compound & space group & case & method & remark & result & experimental value \\
\hline
HfCrSi2C4 & P3m1 & on the lattice of HfMoSi2C4 & WC & - & density of states within about 0.2 eV of the Fermi level 0.193 states/eV per atom; spin polarisation near the Fermi level -1.29 %; largest spin moment on one atom 1.548 μB & - \\
Nb$_{3}$MoW & Cmcm, No. 63 & - & LDA & doubtful: it includes the strain energy of another functional's geometry & energy of mixing from Nb3Mo2 and Nb3W2 in the I4/mmm structure 0.865 meV/atom & - \\
CdSbP & C2, No. 5 & +1% uniaxial strain along [100] & HSE06 & - & calculated smallest direct gap 1.368 eV; energy relative to the unstrained cell 0.493 meV/atom; uniaxial stress, positive in tension 0.584 GPa & - \\
VPtS$_{2}$Se$_{2}$ & P3m1, No. 156 & - & PBEsol+DMFT & - & largest lasting moment of a d shell in the paramagnet 1.033 μB; largest instantaneous moment of a d shell 2.012 μB; mass enhancement of the quasiparticles 1.900 & - \\
chalcopyrite ZnGeSb2 & I-42d & - & r²SCAN & - & calculated smallest direct gap 0.152 eV & - \\
B2 RuAl & - & +1.5% biaxial strain in the (110) plane & PET-MAD-S 1.6 (machine-learned potential) & - & lowest optical phonon at the zone centre (negative if imaginary) 289.8 cm⁻¹ & - \\
Be$_{2}$Zn$_{3}$Se$_{3}$Te$_{2}$ & R3m, No. 160 & - & HSE06 & - & calculated band gap 1.8 eV & - \\
Ga$_{4}$PAsSb$_{2}$ & Pmm2, No. 25 & - & AM05 & - & elastic Debye temperature 298.6 K & - \\
CaWO4 & P2/c & - & r²SCAN & - & density 6.197 g/cm³; mean distance to the nearest neighbour 1.919 Å; lattice constant a 5.183 Å; lattice constant b 5.739 Å; lattice constant c 5.202 Å; β of the conventional cell 94.23 ° & CaWO4 (scheelite, I41/a): density 6.12 g/cm³ (X-ray density) \\
Cu$_{2}$ZnSnSeTe$_{3}$ & Cm, No. 8 & +3% biaxial strain in the (001) plane, other dimensions held & r²SCAN & - & density of states within about 0.2 eV of the Fermi level 0.074 states/eV per atom; energy relative to the unstrained cell 16.74 meV/atom; mean in-plane stress, positive in tension 3.054 GPa & - \\
RuO$_{4}$ & I$\bar{4}$2m, No. 121 & at 6 GPa & vdW-DF3-opt2 & without LO-TO splitting & top optical phonon 944 cm-1 & - \\
Ni$_{5}$In & C2/m, No. 12 & - & mBEEF & - & net moment 0.5 μB/atom & - \\
BaLuO$_{6}$Br & P312, No. 149 & on the lattice of BaLuO6I & PBEsol & - & lowest optical phonon at the zone centre (negative if imaginary) 71.93 cm⁻¹ & - \\
K$_{2}$Li$_{4}$PSb & Pmm2, No. 25 & - & optPBE-vdW & - & shear modulus (Hill average) 12.27 GPa; Young's modulus (Hill average) 30.56 GPa; Poisson's ratio (Hill average) 0.246; longitudinal speed of sound in a polycrystal 4.099 km/s; transverse speed of sound in a polycrystal 2.380 km/s & - \\
Y$_{2}$ZrCu$_{3}$ & P$\bar{3}$m1, No. 164 & - & r²SCAN & - & density of states within about 0.2 eV of the Fermi level 0.889 states/eV per atom; Drude plasma energy (mean over directions) 3.589 eV; Drude plasma energy (in the basal plane) 3.716 eV; Drude plasma energy (along c) 3.319 eV; resistivity times mean free path, ρλ (mean over directions) 15.20 10⁻¹⁶ Ω m²; resistivity times mean free path, ρλ (in the basal plane) 14.49 10⁻¹⁶ Ω m² & - \\
K$_{2}$HfF$_{4}$BrCl & Cm, No. 8 & at 3 GPa & PBEsol & - & calculated band gap 5.1 eV & - \\
AlN & R3m & - & GAM & - & volume 11 Å³/atom & AlN (P63mc): volume 10.43 Å³/atom (diffraction) \\
MgTe & R3m, No. 160 & - & r²SCAN & without LO-TO splitting & top optical phonon 274 cm-1 & - \\
SrCa2SiCl2 & Immm & - & r²SCAN & - & lattice constant a 4.299 Å; lattice constant b 6.051 Å; lattice constant c 12.96 Å; density 2.628 g/cm³; mean distance to the nearest neighbour 2.959 Å; mean distance from Ca to its 6 nearest neighbours 3.009 Å & - \\
Zr2NiZn & P4/mmm & - & SevenNet-0 (machine-learned potential) & - & shear modulus (Hill average) 18.65 GPa; Young's modulus (Hill average) 53.40 GPa; elastic constant C11 140.4 GPa; elastic constant C12 130.2 GPa; elastic constant C13 123.5 GPa; elastic constant C33 141.3 GPa & - \\
EuLaZn$_{3}$In & P3m1, No. 156 & - & MACE-MPA-0 (machine-learned potential) & without LO-TO splitting & top optical phonon 154 cm-1 & - \\
KGaTe$_{2}$ & I4/mcm, No. 140 & - & HISS & without LO-TO splitting & top optical phonon 239 cm-1 & - \\
Ti3Sn & Pm-3m & -0.5% uniaxial strain along [111] & HSE06 & doubtful & mean Fermi velocity 2.221 10⁵ m/s & - \\
Au$_{2}$Cu & I4/mmm, No. 139 & - & r²SCAN & - & density 16.26 g/cm³; mean distance to the nearest neighbour 2.676 Å; lattice constant a 2.889 Å; lattice constant c 11.20 Å; mean distance from the Cu site to its 12 nearest neighbours 2.747 Å & - \\
YAgSSe & R$\bar{3}$m, No. 166 & - & r²SCAN & - & energy of formation -1.5 eV/atom & - \\
B1 PbS & - & +2% biaxial strain in the (111) plane, other dimensions held & WC & - & energy relative to the unstrained cell 8.363 meV/atom; mean in-plane stress, positive in tension 2.460 GPa & - \\
Ir$_{3}$Ru & Pm$\bar{3}$m, No. 221 & - & N12 & doubtful & mean Fermi velocity 6.223 10⁵ m/s & - \\
ScTiPt$_{4}$Al$_{2}$ & P4/mmm, No. 123 & - & r²SCAN+rVV10 & - & density of states within about 0.2 eV of the Fermi level 0.511 states/eV per atom & - \\
Ag$_{4}$TiTe$_{2}$S$_{2}$ & C2, No. 5 & - & HSE06 & - & density 5.665 g/cm³; mean distance to the nearest neighbour 2.503 Å; lattice constant a 13.33 Å; lattice constant b 6.269 Å; lattice constant c 6.250 Å; β of the conventional cell 116.3 ° & - \\
Ca$_{3}$Al$_{2}$O$_{6}$ & I4/mmm, No. 139 & - & LDA & - & mean electronic relative permittivity 3.675; long-wavelength refractive index (mean over directions) 1.917; birefringence (extraordinary less ordinary index) 0.033 & Ca3Al2O6 (phase not stated): refractive index 1.71 (at 589 nm, cubic) \\
PdNiAuIn & Pmmm, No. 47 & -2% biaxial strain in the (001) plane & AM05 & - & density of states within about 0.2 eV of the Fermi level 0.288 states/eV per atom; energy relative to the unstrained cell 9.703 meV/atom; mean in-plane stress, positive in tension -5.401 GPa & - \\
V$_{4}$NiGaC$_{2}$ & P$\bar{6}$m2, No. 187 & - & LDA & - & energy of formation -0.5 eV/atom & - \\